formula & symmetry & system & theory & remark & result & measured \\
\hline
potassium oxalate & Cmmm, no. 65 & - & DFT (r2SCAN) & without LO-TO splitting & highest Γ-point phonon frequency 1643 cm^-1 & - \\
KBa3F6 & P-3m1 & no spin & rev-vdW-DF2 & - & ρ 3.68 g/cm^3; DOS(EF) 0.075 per eV per atom & - \\
BaPoO3 & P21/m & - & r2SCAN+rVV10 & - & formation energy from the elements -1.98 eV atom⁻¹ & - \\
H8 K3 Pt2 & P4/mmm, no. 123 & - & r2SCAN+rVV10, from the Fermi surface & - & average unscreened plasma frequency 3.02 eV & - \\
As2 Zr3 & Pnma, no. 62 & - & DFT (r2SCAN) & - & V/N 20.2 A^3/atom & - \\
Br3 Cl1 F2 Rb2 & I4mm, no. 107 & gap: HSE06, wavelength: 589, thickness: 500 & r2SCAN with independent particles and HSE06's gap, at 589 nm & - & n at 589 nm (for ħω < direct Eg) 1.82; birefringence at 589 nm (if below the direct band gap) 0.789 & - \\
zirconium molybdate phosphate & Pbcn, no. 60 & - & DFT (r2SCAN) & - & ρ 3.29 g/cm^3; ΔE vs. competing phases -9 meV per atom; atomization energy per atom 6.26 eV atom⁻¹ & - \\
Au1 In1 Zr2 & I4/mmm, no. 139 & - & DFT (PBEsol) & - & formation energy from the elements -0.47 eV atom⁻¹ & - \\
Br9 Cs3 Sn2 & P3m1, no. 156 & gap: HSE06, wavelength: 589, thickness: 50 & DFT (r2SCAN) & - & computed Kane energy at the minimum direct band gap 1.08 eV & - \\
Bi2 Li3 S6 Sc1 & P-3m1, no. 164 & - & DFT (r2SCAN) & - & ρ 4.62 g/cm^3; ΔE vs. competing phases 19 meV per atom; atomization energy per atom 3.81 eV atom⁻¹ & - \\
LuRuH3 & Pm-3m & - & DFT (r2SCAN) & - & ρ 10.05 g/cm^3; ΔE vs. competing phases 96 meV per atom; atomization energy per atom 3.98 eV atom⁻¹; DOS(EF) 0.30 per eV per atom & - \\
scandium oxyfluoride & Pca2_1, no. 29 & - & DFT (r2SCAN) & - & V/N 11.2 A^3/atom & ScOF (P21/c): volume = 11.46 Å³/atom (diffraction) \\